Simulation summary

Ti3Sn7O20 (Cmmm) by G0W0 from r2SCAN (with r2SCAN's spin-orbit coupling added) → theoretical Eg,dir − Eg (G0W0+SOC) 0.00 eV
FeTiSbO6 (P42nm) by r2SCAN+U+rVV10 → theoretical band gap 2.17 eV
NdFe2Al (Pmma) by DFT-r2SCAN (remark: 4f levels left out) → theoretical band gap 0.00 eV
TiFeNi6 (P4/mmm) by DFT-r2SCAN → magnetic moment per atom 0.66 Bohr magnetons per atom
MgGa2SiN4 (Pmn2_1) by HSE06 with spin-orbit coupling where it matters, at 300 K → density of states effective mass for electrons mde with the HSE06 hybrid functional 0.28 m_e
TbMn4Si2 (Cmmm), (061) surface by DFT-r2SCAN → surface formation energy 1.72 J/m²
ordered Mg0.8Zn0.2S (R3m) by Boltzmann equation in r2SCAN+rVV10 → ratio of coherence conductivity κc to total lattice thermal conductivity κL at 300 K (BTE with the r2SCAN functional) 1.37 %, κL,max/κL,min at 300 K (r2SCAN, BTE) 1.91, minimum principal component of κph(300 K) from the BTE at the r²SCAN level 10.66 W/(m K), mean fractional phonon linewidth at T = 300 K from r²SCAN Boltzmann transport calculations 0.93 %, average κ_lat (r2SCAN+vdW, 300 K) 17.1 W/(m K)
CaHfF6 (Fm-3m) by DFT-r2SCAN → density ρ 3.60 g/cc, energy relative to competing phases 28 meV atom⁻¹, cohesive energy per atom 5.86 eV per atom
Gd4Te7 (P2) by r2SCAN+rVV10 → shear modulus of elasticity 31 GPa, elastic modulus 79 GPa
Ni2BeSi (Fm-3m) by DFT-r2SCAN → volume 9.8 Å³ per atom
Hf2Zr3N4 (C2/m) by DFT-r2SCAN → electrical resistivity of a square nanowire 8 nm wide at 300 K (r2SCAN) 50.8 μΩ cm
BiAl2S4 (P4/nnc) by AMSET without the carriers' screening of phonons (r2SCAN's bands fitted to HSE06's, with spin-orbit coupling) → electron mobility at 900 K (AMSET) 1 cm²/Vs, maximum n-type power factor at 900 K (AMSET) 1.0 μW/(cm K²), Seebeck coefficient calculated with AMSET at 900 K and an electron concentration of 10¹⁹ cm⁻³ -495 μV/K, peak n-type ZT at 900 K with an assumed lattice thermal conductivity 0.09, electron mobility μe at 900 K along the second-highest-mobility axis (AMSET) 1 cm²/Vs, inverse electron lifetime due to polar phonons in the impurity-free crystal at 900 K 615.0 per ps
half-Heusler TiNiSn, temperature: 300, grain: 1 by Boltzmann equation in r2SCAN → r2SCAN BTE lattice thermal conductivity at 300 K, averaged over x, y and z 17.69 W/(m K), minimum principal component of κph(300 K) from the BTE at the r²SCAN level 17.69 W/(m K), κL,max/κL,min at 300 K (r2SCAN, BTE) 1.00, mean fractional phonon linewidth at T = 300 K from r²SCAN Boltzmann transport calculations 0.57 %, ratio of coherence conductivity κc to total lattice thermal conductivity κL at 300 K (BTE with the r2SCAN functional) 0.48 %, r2SCAN-BTE mean phonon thermal conductivity κph at 300 K with 1 nm grains 0.660 W/(m K) [expt.: thermal conductivity 9 W/(m K) (half-Heusler, polycrystal, 298 K, approximate, total)]
CaHf(AsO4)2 (C2/m) by DFT-HSE06 → theoretical band gap 5.44 eV
Cu2CdSnTe2S2 (C2) by DFT-HSE06 → theoretical Eg^dir 0.97 eV, theoretical E_gap with SO coupling 0.85 eV, density ρ 5.48 g/cc, energy relative to competing phases 26 meV atom⁻¹
ordered Hg0.25Zn0.75Te (Pmn2_1) by Boltzmann equation in r2SCAN → ratio of coherence conductivity κc to total lattice thermal conductivity κL at 300 K (BTE with the r2SCAN functional) 4.00 %, κL,max/κL,min at 300 K (r2SCAN, BTE) 1.39, minimum principal component of κph(300 K) from the BTE at the r²SCAN level 2.13 W/(m K), mean fractional phonon linewidth at T = 300 K from r²SCAN Boltzmann transport calculations 1.60 %, Tr(κL)/3 (r2SCAN, T = 300 K) 2.5 W/(m K)
HfTa3N6 (P21/m), (10-2) surface by DFT-r2SCAN → surface formation energy 1.47 J/m²
Ca2PtO4 (I4/mmm) by DFT-r2SCAN → density ρ 6.22 g/cc, energy relative to competing phases 204 meV atom⁻¹, cohesive energy per atom 5.04 eV per atom, total density of states (TDOS) at EF 0.21 per eV per atom
MgNi4Al3 (R-3m) by DFT-r2SCAN → theoretical band gap 0.00 eV
melilite-type Ba2ZnGe2O7 by r2SCAN+U → incompressibility 84 GPa
Ag6In (21-31) surface (R-3) by DFT-r2SCAN → workfunction 4.35 eV
LiNbO3-type ZnSnO3 (11-26) surface by DFT-PBEsol (remark: may be polar) → surface formation energy 1.47 J/m²
Mg2ZnBN3 (P6_3/mmc) by Boltzmann equation in r2SCAN → ratio of coherence conductivity κc to total lattice thermal conductivity κL at 300 K (BTE with the r2SCAN functional) 0.62 %, κL,max/κL,min at 300 K (r2SCAN, BTE) 2.32, minimum principal component of κph(300 K) from the BTE at the r²SCAN level 16.59 W/(m K), mean fractional phonon linewidth at T = 300 K from r²SCAN Boltzmann transport calculations 0.58 %, r2SCAN BTE lattice thermal conductivity at 300 K, averaged over x, y and z 31.15 W/(m K)
ZrNbO4 (C2/m), (20-1) surface by r2SCAN+rVV10 → ionisation energy 4.39 eV
Rb2Au4Cd5 (133) surface (Fmmm) by DFT-r2SCAN → surface formation energy 0.43 J/m²
Cs2HgAsI6 (Fm-3m) by r2SCAN+rVV10, from the Fermi surface → ⟨ħω_p⟩ 2.73 eV
SrNb2O6 (P2_1/c) by DFT-HSE06 → theoretical Eg^dir 4.61 eV, density ρ 5.16 g/cc, energy relative to competing phases -33 meV atom⁻¹ [expt.: band gap 4.18 eV (powder, UV-vis diffuse reflectance absorption edge), density 5.11 g/cm³ (monoclinic, 298 K)]
Sr2CuIn3 (Cm) by DFT-r2SCAN → volume 27.4 Å³ per atom
Ti2Cu (I4/mmm) by DFT-r2SCAN → shear modulus of elasticity 61 GPa, elastic modulus 158 GPa
Ca4YO(BO3)3 (Cm), element: O, site: O2 by the Bethe-Salpeter equation for an X-ray absorption spectrum (on r2SCAN's bands) → BSE absorption cross-section at the first O K-edge peak 2.11 Mb
Nd2Zn2Ga3 (Cmcm), spin-orbit: if heavy by r2SCAN with the coupling to phonons → linear specific heat coefficient γel (r2SCAN, incl. any SOC correction) 12.12 mJ/(mol K²)
zircon-type YAsO4 by Boltzmann equation in the hybrid HSE06 → κC/(κP + κC) at 300 K (phonon BTE, HSE06) 3.00 %, κL anisotropy (max/min) at 300 K from the HSE06 phonon BTE 1.64, phonon thermal conductivity κph in the direction where it is lowest, from the Boltzmann equation with HSE06 at 300 K 10.22 W/(m K), average phonon broadening relative to mode frequency at 300 K from the BTE with the HSE06 hybrid functional 1.20 %, average lattice thermal conductivity at 300 K (HSE06) 12.4 W/(m K)